Computed values

Formula & Symmetry & System & Method & Remark & Valence band maximum below the vacuum level [eV] & experiment \\
\hline
CaNi₂O₅ & #59 & (100) facet, 3.6 Å thick layer & DFT-HSE06 & - & 6.64 & - \\
MoO₂ (molybdenum dioxide) & #225 & (111) facet, 8.5 Å thick layer & HISS & - & 6.97 & - \\
ordered LiMg₀.₅Zn₀.₅N & #160 & (112̄0) facet, 3.5 Å thick layer & DFT-PBEsol & - & 3.11 & - \\
La₂WN₄ & #70 & (001) facet, 16.4 Å thick layer & DFT-r2SCAN & - & 5.12 & - \\
Cu₂SnS₃ (dicopper tin trisulfide) & #36 & (100) facet, 5.7 Å thick layer & DFT-PBEsol & - & 5.42 & Cu2SnS3 (Cc): ionisation energy = 5.18 eV (powder, photoemission yield spectroscopy) \\
SrFeO₂Cl & #12 & (110) facet, 10.8 Å thick layer & DFT-PBEsol & not the ground state & 3.95 & - \\
Ca₃CrN₃ & #63 & (001) facet, 10.0 Å thick layer & DFT-HSE06 & - & 3.46 & - \\
SrSnS₂ & #11 & (010) facet, 6.2 Å thick layer & DFT-PBEsol & - & 4.43 & - \\
In₃Ga₃S₂Te₄ & #8 & free-standing 2D crystal, 1-layer & rVV10 & - & 5.43 & - \\
Rb2KOCl & Cmcm & (110) surface, 7.9 Å film & DFT-HSE06 & - & 2.47 & - \\
Mg2HfO4 & C2/m & (010) surface, 8.2 Å film & DFT-r2SCAN & - & 4.55 & - \\
Sn₃S₄Se₂ & #146 & free-standing 2D crystal, 1-layer & HISS & doubtful & 7.22 & - \\